Crystal	Space group	Case	experiment	Functional	Remark	Calculated minimum direct band gap [eV]
tetragonal PbTiO3	P4mm	+2% biaxial strain in the (001) plane, other dimensions held	-	GW (G0W0 from LDA)	-	3.698
ordered Si0.5Sn0.5	P6_3mc	-	-	DFT-HSE06	-	0.788
Sb2SeTe2	-	freestanding sheet, -0.5% biaxial strain in its plane	-	HSE06@PBE	doubtful	1.324
ordered SiNCl0.75Br0.25	-	freestanding sheet	-	DFT-HSE06	-	4.097
orthorhombic CaF2	-	-	CaF2 (Fm-3m): smallest direct gap 12.1 eV (far-UV reflectance)	HSE06@PBE	-	9.614
Ga2PAs	P3m1	at 1.5 GPa	GaP0.5As0.5 (alloy, F-43m): smallest direct gap 2.04 eV (polycrystal, 1e+17 carriers per cm³, 300 K, electroreflectance)	HSE06@PBE	-	1.683
CO4Si	C222_1	-1.2% uniaxial strain along [001]	-	DFT-PBEsol	-	6.460
GeSe	-	freestanding sheet, +1.5% biaxial strain in its plane	-	DFT-HSE06	-	1.490
ordered SnGe0.5Si1.5N4	C2	+1.6% biaxial strain in the (001) plane	-	HSE06@PBE	-	2.988
B3Al2Sb5	C2	-	-	DFT-PBEsol	-	1.263
CsCu3S2	P-3m1	-4.5% uniaxial strain along [1-100]	-	WC	-	1.638
γ-Ge3N4	Fd-3m	+2% biaxial strain in the (111) plane	-	HSE06@PBE	-	2.994
GaO4TlZn	R3m	+2.25% biaxial strain in the (10-10) plane	-	DFT-PBEsol	-	0.273
ordered GaP0.875As0.125	Cm	-	-	DFT-PBE	-	1.358
S	P3_121	-	-	DFT-HSE06	-	3.329
LaLuAl2O6	I-42m	-2.4% biaxial strain in the (100) plane	-	DFT-PBEsol	-	3.882